DFT results

Compound	Symmetry	System	Theory	Remark	Result	observed
BiS3	R3m	-	PBE+D4	-	mean density of states in a window of roughly ±0.2 eV centred on EF 0.547 states/eV per atom; mean Fermi speed 3.958 10⁵ m/s	-
Co2TlSe2	I4/mmm	-	DFT-PBE	-	mean density of states in a window of roughly ±0.2 eV centred on EF 0.711 states/eV per atom; spin polarization near EF 25.41 %; largest atomic spin magnetic moment 0.792 Bohr magnetons	ordered moment = 0.46 μB (for Co, incommensurate helical structure, moments in ab-plane, neutron diffraction)
PdCoSi4	P4/mmm	-	PET-OMat-S (machine-learned potential)	-	formation enthalpy -0.35 eV per atom	-
CuZr	Pm-3m	+3% biaxial strain in the (111) plane	revPBE	-	mean density of states in a window of roughly ±0.2 eV centred on EF 1.214 states/eV per atom; mean Fermi speed 2.991 10⁵ m/s; spin polarization near EF -12.39 %; largest atomic spin magnetic moment 0.373 Bohr magnetons	-
lithium nitride	P6/mmm	-	HSE06@PBE	-	calculated minimum direct band gap 2.246 eV	-
GeSi2N4	Pm	-	GFN1-xTB (tight binding)	-	me* 0.89 m_e	-
ScSbTe3	Cc	-	DFT-PBE	-	density ρ 5.176 g/cm^3; average nearest-neighbor distance 2.913 Å; lattice parameter a 14.47 Å; b 7.106 Å; lattice parameter c 7.714 Å; conventional unit-cell parameter β 117.2 °	-
Hf3ZrS3Se5	P3m1	-	HSE03	-	calculated minimum direct band gap 1.663 eV	-
Ba2TiMnO6	P4/mmm	-	DFT-PBE	not the ground state	magnetic moment per atom 0.30 μ_B/atom	-
cubic strontium stannate	-	-	DFT-r2SCAN	-	formation enthalpy -2.48 eV per atom	-
SbAlPAs	Cc	-	PET-OMat-S (machine-learned potential)	doubtful: it relaxed to a cell whose proportions differ from the given one's by over 8%	lowest optical phonon frequency at Γ (imaginary shown as negative) 46.59 cm-1	-
OsPAs	Pmn2_1	P = 6 GPa	DFT-PBE	-	lattice parameter a 2.956 Å; b 5.269 Å; lattice parameter c 6.042 Å; density ρ 10.45 g/cm^3; average nearest-neighbor distance 2.338 Å; shortest Os–neighbor distance in the first coordination shell 2.326 Å	-
silicon carbide	P6_3/mmc	-	DFT-PBE	doubtful: it includes the strain energy of another functional's geometry	formation enthalpy 0.54 eV per atom	SiC (phase not stated): formation enthalpy = -65.3 kJ/mol, or -0.338 eV/atom (298 K, marked uncertain)
ZrTiO4	Cmmm	+1.6% biaxial strain in the (100) plane, other dimensions held	DFT-r2SCAN	-	calculated band gap Eg 2.33 eV	unstrained ZrTiO4 (alloy, Pbcn): band gap = 3.65 eV (diffuse reflectance at room temperature)
TaWMo	Fmm2	-0.8% biaxial strain in the (001) plane	DFT (LDA)	-	mean density of states in a window of roughly ±0.2 eV centred on EF 0.456 states/eV per atom; mean Fermi speed 8.326 10⁵ m/s; strain energy 2.883 meV/atom; mean in-plane stress σ∥ (positive = tensile) -3.587 GPa	-
rock-salt RbI	Fm-3m	-	DFT-r2SCAN	-	lattice parameter a 7.404 Å; density ρ 3.475 g/cm^3; average nearest-neighbor distance 3.702 Å	a = 7.342 Å (fcc, 298 K), density = 3.55 g/cm³ (cubic, 298 K)